PBEsol run on InAl3O6 (R3), (0001) biaxial strain, ε∥ = +2%, ε⊥ = 0 finished: mean nearest-neighbour distance = 1.926 Å, min. In–1NN distance = 2.094 Å, longest center-to-vertex distance in the In coordination polyhedron = 2.302 Å
PET-OMAD-S (machine-learned potential) run on Li2PdH4 (I4/mmm) finished: single-crystal elastic constant C44 = 8.33 GPa, Poisson's ratio from the Hill-averaged bulk and shear moduli = 0.312
PBE run on Ge3N4 (I-43d) (remark: doubtful: the result may owe much to the strain of another method's geometry) finished: theoretical band gap Eg = 1.90 eV
PET-OMat-S (machine-learned potential) run on indium orthoniobate (InNbO4) (Cmmm) finished: mean atomic volume = 12.9 Å3/atom; vs measured: InNbO4 (P2/c): volume 11.96 Å³/atom (diffraction)